{"formula": "GeC", "sg": "P3m1", "case": "at 6 GPa", "xc": "r²SCAN", "atomic volume [A^3/atom]": 11.6}
{"formula": "CrSi", "sg": "P21/c", "case": "-1% uniaxial strain along [100]", "xc": "PBEsol", "atomic volume [A^3/atom]": 11.6, "experimental value": "unstrained CrSi (P213): volume = 12.33 Å³/atom (diffraction)"}
{"formula": "ordered ZnSe0.2Te0.8", "sg": "Cm", "case": "+1% uniaxial strain along [001]", "xc": "r²SCAN", "atomic volume [A^3/atom]": 27.5}
{"formula": "Fe3B", "sg": "I-42m", "xc": "PBEsol", "atomic volume [A^3/atom]": 9.2}
{"formula": "Pt7Rh2", "sg": "Fmmm", "xc": "HSE06", "atomic volume [A^3/atom]": 14.8}
{"formula": "InScY2N4", "sg": "Pmm2", "xc": "PBEsol", "atomic volume [A^3/atom]": 13.1}
{"formula": "Sn2TaTi3", "sg": "P-3m1", "xc": "PBEsol", "atomic volume [A^3/atom]": 17.7}
{"formula": "Nb2Cu2O7", "sg": "C2/m", "xc": "HSE06", "atomic volume [A^3/atom]": 13.5}
{"formula": "CuPt5Co4", "sg": "P4/mmm", "case": "+3% biaxial strain in the (001) plane", "xc": "MACE-MPA-0 (machine-learned potential)", "atomic volume [A^3/atom]": 13.9}
{"formula": "Ru3OsTe4Se4", "sg": "C2/m", "xc": "PBEsol", "atomic volume [A^3/atom]": 20.5}
{"formula": "AgHF2", "sg": "P63/mmc", "case": "+1.6% biaxial strain in the (0001) plane", "xc": "MS1", "atomic volume [A^3/atom]": 14.7}
{"formula": "BaCa3Au6Cu2", "sg": "R3m", "xc": "PBEsol", "atomic volume [A^3/atom]": 20.3}